Calculations on the (112̄0) surface plane of ZnSiO₃ ilmenite (9.5 Å thick film) with DFT-LDA yield an electron affinity of 4.5 eV.

Calculations on the (100) surface plane of Ge-III (H-terminated 8.9 Å slab) with rMS-RPBEl yield an electron affinity of 3.7 eV.

With GGA-PBEsol, we obtain for the (001) surface plane of CrSbSe (No. 198) (9.4 Å thick film) an electron affinity of 4.7 eV.

Calculations on a 2D slab of Mo₂STe₃ with GGA-PBEsol (remark: doubtful) yield an electron affinity of 4.1 eV.

With r2SCAN+rVV10+SOC, we obtain for the (010) surface plane of Y₂Cu₂O₅ (No. 12) (5.8 Å thick film) an electron affinity of 4.1 eV.

Calculations on the (100) surface plane of BeHgZnS₃ (No. 44) (3.7 Å thick film) with GGA-PBEsol yield an electron affinity of 3.6 eV.

Calculations on the (112̄0) surface plane of RaCd₂P₂ (No. 164) (4.4 Å thick film) with BEEF-vdW yield an electron affinity of 3.2 eV.

Calculations on the (101) surface plane of KGaPo₂ (No. 140) (8.2 Å thick film) with HSE yield an electron affinity of 3.2 eV.

Calculations on the (112̄0) surface plane of InAl₃As₂Sb₂ (No. 160) (8.5 Å thick film) with r2SCAN+D3(BJ)-ATM yield an electron affinity of 4.0 eV.

With r²SCAN, we obtain for the (100) surface of α-YSF (P4/nmm) (3.7 Å film) an electron affinity of 3.1 eV.

Calculations on the (100) surface plane of MgAl₂GeO₆ (No. 15) (7.9 Å thick film) with r²SCAN yield an electron affinity of 3.9 eV.

Calculations on the (010) surface of PbGe2F6 (C2/m) (10.4 Å film) with HSE yield an electron affinity of 1.8 eV.

Calculations on the (101̄0) surface plane of MgCuAs (No. 186) (7.1 Å thick film) with vdW-DF yield an electron affinity of 4.1 eV.

With DFT-LDA, we obtain for the (010) surface plane of Cd₅S₃SeTe (No. 44) (6.4 Å thick film) an electron affinity of 4.4 eV.

With HSE06@PBE, we obtain for the (101) surface plane of Ge₂Si (No. 141) (H-terminated 7.7 Å slab) an electron affinity of 3.0 eV.

With v2-sregTM, we obtain for a 2D slab of Mo₂SeTe₃ (No. 8) (3L) (remark: doubtful) an electron affinity of 4.6 eV.

Calculations on the (001) surface plane of Ba₂MgO₃ (No. 15) (6.2 Å thick film) with r2SCAN+D3(BJ) yield an electron affinity of 1.2 eV.

With HSE, we obtain for the (100) surface plane of K₃OBr (No. 127) (18.2 Å thick film) an electron affinity of 0.7 eV.

With optB86b-vdW, we obtain for the (112̄0) surface plane of MgCd₄Se₂Te₃ (No. 160) (8.9 Å thick film) an electron affinity of 4.2 eV.

With DFT-LDA, we obtain for Br substituting for Cl in a sheet of Li2HfCl6 (1 in 24) an electron affinity of 4.2 eV.

With r²SCAN, we obtain for the (100) surface plane of Cs₅HBr₄ (No. 139) (10.1 Å thick film) an electron affinity of 0.9 eV.

With GGA-PBEsol, we obtain for the point defect Sb_Te in a sheet of Mo₂SSe₂Te (12.5% Sb doping) (remark: doubtful) an electron affinity of 5.1 eV.

Calculations on the (010) surface of Zn3SeTe2 (Cc) (18.8 Å film) with HISS+SOC yield an electron affinity of 3.4 eV.

Calculations on a 2D slab of YbOBr (No. 129) (layer number N = 1) with r2SCAN+D3(BJ) (remark: 4f levels left out) yield an electron affinity of 2.4 eV.

Calculations on the (100) surface of InAl4N5 (I-4) (14.2 Å film) with MGGAC yield an electron affinity of 4.6 eV.

Calculations on a neutral Se vacancy (site 1 of 4) in a sheet of Sn3GeS4Se4 (36-atom cell) with HSE yield an electron affinity of 4.9 eV.

With HSE, we obtain for the (100) surface plane of Ga₃Al₂As₂Sb₃ (No. 119) (6.3 Å thick film) (remark: doubtful: the cells may differ in a second way, such as a distortion that only some of them made, so their differences needn't come from the stated change) an electron affinity of 4.6 eV.

Calculations on the (11-20) surface of RbFeO6I (P312) (10.1 Å film) with r²SCAN yield an electron affinity of 6.0 eV.

With DFT-LDA, we obtain for the (101) surface plane of Ca₃W₂N₆ (No. 139) (11.4 Å thick film) an electron affinity of 3.5 eV.

With DFT-LDA, we obtain for a sheet of GeI2 (P-3m1) (1 layer) an electron affinity of 3.8 eV.

With vdW-DF2, we obtain for the (101) surface plane of Cu₂O (No. 96) (7.0 Å thick film) (remark: doubtful: the cells may differ in a second way, such as a distortion that only some of them made, so their differences needn't come from the stated change) an electron affinity of 4.9 eV. Experiment gives Cu2O (cuprite, Pn-3m) an electron affinity of 3.2 eV.

With HSEsol, we obtain for the (010) surface plane of BeZnS₂ (No. 26) (12.5 Å thick film) an electron affinity of 2.5 eV.